TiBr<sub>2</sub>I<sub>2</sub> [Cmmm]
functional: r2SCAN+D3(BJ)
ΔH<sub>f</sub>: -1.3 eV/atom

NdSiO [C2/m]
functional: r²SCAN
remark: not the ground state
volume: 19 Å³/atom

KTlO [C2/m], +1.6% uniaxial strain along [100], other dimensions held
functional: GGA-PBEsol
electron effective mass: 0.39 m_e

Ta-Ti-Co-Cu compound TaTiCo<sub>3</sub>Cu [R3m], +2.4% uniaxial strain along [0001]
functional: r²SCAN
lattice constant a: 4.732 angstrom
unit cell dimension c: 11.60 angstrom
ρ<sub>calc</sub>: 10.39 g/cm³
average nearest-neighbor distance ⟨d<sub>NN</sub>⟩: 2.492 angstrom
shortest Co nearest-neighbour distance: 2.362 angstrom
maximum first-shell bond length around cobalt: 2.372 angstrom

Nb-Ta-Mo compound Nb<sub>4</sub>Ta<sub>3</sub>Mo<sub>2</sub> [P-3m1], at 8 GPa
functional: r2SCAN+SOC
volume: 17 Å³/atom

PbTe (lead telluride) [P6<sub>3</sub>/mmc]
functional: DFT-LDA
volume: 33 Å³/atom
expt.: PbTe (Fm-3m): volume = 33.60 Å³/atom (diffraction)

TiSeS<sub>4</sub> [P2/m]
functional: HSE06+D3
shortest Se nearest-neighbour distance: 2.448 angstrom
maximum first-shell bond length around selenium: 2.457 angstrom

InScZnO4 [R3m], -1% biaxial strain in the (0001) plane
functional: optB86b-vdW
electron effective mass: 0.27 m_e

AgCuAl<sub>2</sub>S<sub>4</sub> (silver copper aluminum sulfide) [I-42m], +0.5% biaxial strain in the (001) plane
functional: SCAN
electron effective mass: 0.24 m_e

Pu [Fddd], +2.4% biaxial strain in the (010) plane
functional: r²SCAN
remark: doubtful
lattice constant a: 3.701 angstrom
unit cell dimension c: 7.027 angstrom

LaCoPtSi2 [P4/nmm], spins alternating (100) planes
functional: DFT-LDA
DOS near E<sub>F</sub> (about ±0.2 eV): 0.615 states/eV per atom
spin polarization near E<sub>F</sub>: 10.89 %
largest atomic spin magnetic moment: 0.416 Bohr magnetons
total energy with respect to the ferromagnetically initialised solution: 0.00 meV per Co atom

NiSn<sub>2</sub>P<sub>3</sub> (nickel tin phosphide) [Cm]
functional: GGA-PBEsol
calculated band gap: 0.0 eV

BeAg2GeO4 [I-4]
functional: r²SCAN
second-order elastic constant C<sub>13</sub>: 110.3 GPa
second-order elastic constant C<sub>33</sub>: 140.9 GPa
second-order elastic constant C<sub>44</sub>: 28.45 GPa
VRH Poisson's ratio: 0.387
longitudinal sound velocity v<sub>l</sub> (polycrystalline): 5.207 km/s
aggregate shear-wave velocity V<sub>S</sub>: 2.240 km/s

Fe4ZnGa3 [R-3m]
functional: r²SCAN
DOS near E<sub>F</sub> (about ±0.2 eV): 0.664 states/eV per atom
spin polarization near E<sub>F</sub>: -62.26 %
largest atomic spin magnetic moment: 2.647 Bohr magnetons

Mo-Sn compound MoSn<sub>2</sub> [Fddd]
functional: GGA-PBEsol
compression modulus: 130 GPa

Rh-Zn compound RhZn<sub>7</sub> [Fm-3m]
functional: r²SCAN
Voigt–Reuss–Hill shear modulus: 40.51 GPa
Hill Young's modulus E<sub>H</sub>: 109.5 GPa
second-order elastic constant C<sub>11</sub>: 148.2 GPa
second-order elastic constant C<sub>12</sub>: 109.6 GPa
second-order elastic constant C<sub>44</sub>: 66.17 GPa
VRH Poisson's ratio: 0.351

K2ZrTaN6 [I4/mmm]
functional: HSEsol
DOS near E<sub>F</sub> (about ±0.4 eV): 0.817 states/eV per atom

Pt-Ag-Au-Zn compound Pt<sub>6</sub>AgAuZn<sub>4</sub> [I4/mmm]
functional: HSE
DOS near E<sub>F</sub> (about ±0.4 eV): 0.235 states/eV per atom

Au2In2Sb [P-3m1], +1% biaxial strain in the (0001) plane
functional: SevenNet-0 (machine-learned potential)
E<sub>strained</sub> − E<sub>unstrained</sub>: 0.655 meV per atom
⟨σ<sub>∥</sub>⟩ (tension positive): 0.401 GPa

Pb<sub>3</sub>Hg<sub>5</sub>Se<sub>8</sub> (lead mercury selenide) [P3m1], on the lattice of Pb3Hg5S8
functional: GAM
calculated band gap: 0.2 eV

Co3NiAl4 [P3m1]
functional: HSE12
DOS near E<sub>F</sub> (about ±0.2 eV): 0.265 states/eV per atom
spin polarization near E<sub>F</sub>: -2.71 %
largest atomic spin magnetic moment: 2.084 Bohr magnetons

La-Co-Pd compound La<sub>6</sub>Co<sub>2</sub>Pd [P-31c]
functional: r²SCAN
volume: 33 Å³/atom

VSi (vanadium silicide) [P2<sub>1</sub>3]
functional: MACE-MPA-0 (machine-learned potential)
ΔH<sub>f</sub>: -0.4 eV/atom

Y<sub>3</sub>ScO<sub>6</sub> (yttrium scandium oxide) [R-3]
functional: HSE
volume: 14 Å³/atom

Pt2AlSi [P21/m]
functional: GGA-PBEsol
ρ<sub>calc</sub>: 12.17 g/cm³
average nearest-neighbor distance ⟨d<sub>NN</sub>⟩: 2.447 angstrom
lattice constant a: 5.512 angstrom
unit-cell parameter b: 3.592 angstrom
unit cell dimension c: 6.134 angstrom
interaxial angle β in the conventional cell: 90.48 degrees

V-Co-Ni compound V<sub>2</sub>CoNi<sub>3</sub> [P4/mmm]
functional: r²SCAN
calculated band gap: 0.0 eV

Cd-Zn-Ga compound Cd<sub>2</sub>Zn<sub>3</sub>Ga<sub>3</sub> [R32], +3% biaxial strain in the (0001) plane
functional: r²SCAN
remark: doubtful
DOS near E<sub>F</sub> (about ±0.2 eV): 0.346 states/eV per atom

Bi<sub>2</sub>NaS<sub>3</sub>F [P2<sub>1</sub>/m]
functional: r²SCAN
volume: 23 Å³/atom

TiNbO<sub>4</sub> (titanium niobium oxide) [I-4m2]
functional: r²SCAN
ΔH<sub>f</sub>: -3.1 eV/atom

Li2Lu2Pd2SiGe [R3m]
functional: r²SCAN
volume: 16 Å³/atom

Mn<sub>3</sub>CaSiGe<sub>3</sub>O<sub>12</sub> [R-3]
functional: LDA+U
remark: not the ground state
reciprocal of the direction-averaged inverse hole effective mass: 5.129 m_e
largest atomic spin magnetic moment: 4.635 Bohr magnetons

AlSCl [R3m], +1.6% uniaxial strain along [11-20], other dimensions held
functional: HSE06+D3
energy at which optical absorption first reaches 10 per micrometre: 5.999 eV
R(589 nm): 9.933 %
RI at 589 nm: 1.920
optical constant k at λ = 589 nm: 0.000
RI at 193 nm: 2.679
optical constant k at λ = 193 nm: 0.287